Computed values

| compound | symmetry | system | theory | remark | result | observed |
|---|---|---|---|---|---|---|
| HfWTi2Si4 | Pm | +1% uniaxial deformation along [010] | DFT (PBEsol) | - | N(E) within ~0.2 eV of EF 0.598 states/eV per atom; E_strained − E_unstrained 0.750 meV atom⁻¹; σ (uniaxial, tension positive) 1.493 GPa | - |
| Ni3Cu5 | P2/m | biaxially strained by -1.5% in the (010) plane | DFT (PBE) | doubtful | N(E) within ~0.2 eV of EF 0.838 states/eV per atom | - |
| MgNiZn | Imma | at 9 GPa | DFT (PBEsol) | - | N(E) within ~0.2 eV of EF 0.413 states/eV per atom | - |
| Ge3Sn | P-4m2 | -2% biaxial strain in the (100) plane | rSCAN | - | N(E) within ~0.2 eV of EF 0.029 states/eV per atom; E_strained − E_unstrained 9.031 meV atom⁻¹; mean in-plane stress σ∥ (positive = tensile) -2.864 GPa | - |
| Ti2V2Si3Pd | Pm | +2% uniaxial strain along [001] | DFT (PBEsol) | - | N(E) within ~0.2 eV of EF 0.733 states/eV per atom | - |
| titanium(III) oxychloride | - | free-standing 2D crystal, +2.4% in-plane biaxial strain | WC | - | N(E) within ~0.2 eV of EF 0.523 states/eV per atom | - |
| HfNiSi2 | Pmma | - | DFT (PBEsol) | - | N(E) within ~0.2 eV of EF 0.438 states/eV per atom | - |
| Fe3Sn | P63/mmc | FM | DFT (PBEsol) | - | N(E) within ~0.2 eV of EF 0.639 states/eV per atom; spin polarization ratio near the Fermi energy -5.04 %; maximum spin magnetic moment on a single atom 2.272 μB | Fe3Sn (P63/mmc): ordered moment 2.2 μB (for Fe, saturation magnetisation) |
| SrCaNb2O6 | Fm-3m | - | DFT (r2SCAN) | - | N(E) within ~0.2 eV of EF 0.242 states/eV per atom | - |
| Sr2CuWSe6 | Fm-3m | - | RPBE | - | N(E) within ~0.2 eV of EF 0.656 states/eV per atom | - |
| TiNiCuCd | P4mm | - | DFT (r2SCAN) | - | N(E) within ~0.2 eV of EF 0.427 states/eV per atom; average vF 4.545 10⁵ m/s | - |
| Cd2Bi | P6/mmm | - | DFT (PBEsol) | - | N(E) within ~0.2 eV of EF 0.491 states/eV per atom; average vF 9.327 10⁵ m/s | - |